antiperovskite Mg3NAs [Pm-3m] by LAK → atomic volume 14.8 Å³/atom
Sn7Ge [Cm], at 6 GPa by PET-OMat-S (machine-learned potential) → atomic volume 31.1 Å³/atom
HfCrN [P4/nmm] by r²SCAN → atomic volume 11.8 Å³/atom
Sn2S3Se [C2/m] by r2SCAN+D3(BJ)-ATM → atomic volume 24.4 Å³/atom
Ca2HgPb [Fm-3m] by PBEsol → atomic volume 27.5 Å³/atom
CdSn4SeTe4 [I4mm] by PET-OMAD-S (machine-learned potential) → atomic volume 29.2 Å³/atom
SrAuP [P6_3/mmc] by N12 → atomic volume 22.3 Å³/atom
CuAu-I GaAlAs2, under biaxial strain of -0.75% in the (100) plane by optPBE-vdW → atomic volume 23.6 Å³/atom
YPd [Cmcm] by optB88-vdW → atomic volume 22.4 Å³/atom
Mg2NiAg [P4/mmm] by PBEsol → atomic volume 15.7 Å³/atom
Ge2Si2C [R3m], under biaxial strain of +2.4% in the (0001) plane by GFN1-xTB (tight binding) → atomic volume 18.7 Å³/atom
Mg3Ti2Ru [P4/mmm] by PBEsol → atomic volume 18.2 Å³/atom
VClBr3 [Pmn2_1], pressurized to 3 GPa by r2SCAN+rVV10 → atomic volume 26.6 Å³/atom
SrAg2S2 [P-3m1] by r²SCAN → atomic volume 22.3 Å³/atom
Hg2As3P [Pc] by r²SCAN → atomic volume 26.4 Å³/atom
V6GaSb [Pm-3] by r2SCAN+SOC → atomic volume 14.2 Å³/atom
ZrTaAlC [P-6m2] by r²SCAN → atomic volume 15.6 Å³/atom
ZrTi3Si4 [Pm] by HSEsol → atomic volume 15.0 Å³/atom
Cd3Zn2S4Se [R3m], -1.5% uniaxial strain along [11-20] by BEEF-vdW → atomic volume 24.6 Å³/atom
Cu2ZnSnS4 [I-4], +1.2% biaxial strain in the (001) plane by PET-OMAD-S (machine-learned potential) → atomic volume 19.5 Å³/atom [experiment: unstrained Cu2ZnSnS4 (I-4): volume 20.02 Å³/atom (293 K, diffraction)]
KRbGa2Te4 [I422] by HSE06 → atomic volume 34.1 Å³/atom
NaLiZnPbSe4 [Pc] by PET-OMat-S (machine-learned potential) → atomic volume 28.8 Å³/atom
NbNi2Al [P4/mmm] by HSE06 → atomic volume 12.8 Å³/atom
Rb2NaCaF6 [Fm-3m], at 12 GPa by PBEsol → atomic volume 14.1 Å³/atom
Ti2SnSe6 [P-3m1] by r2SCAN+rVV10+SOC → atomic volume 23.6 Å³/atom
Hf2PdSi2 [Immm], pressurized to 1.5 GPa by LDA → atomic volume 15.8 Å³/atom
Zr2Pt3Al [R-3m] by rMS-RPBEl → atomic volume 17.0 Å³/atom
HgPbF6 [R-3] by LDA → atomic volume 14.4 Å³/atom
HfTiAl2 [P4/mmm] by PET-MAD-S 1.6 (machine-learned potential) → atomic volume 17.3 Å³/atom
PtPdCuSn [I-4m2] by r2SCAN+SOC → atomic volume 15.4 Å³/atom
MgLa2ZrO [P4/mmm] by PBEsol → atomic volume 23.1 Å³/atom
ZnPdAu6 [I4/mmm] by PBEsol → atomic volume 16.3 Å³/atom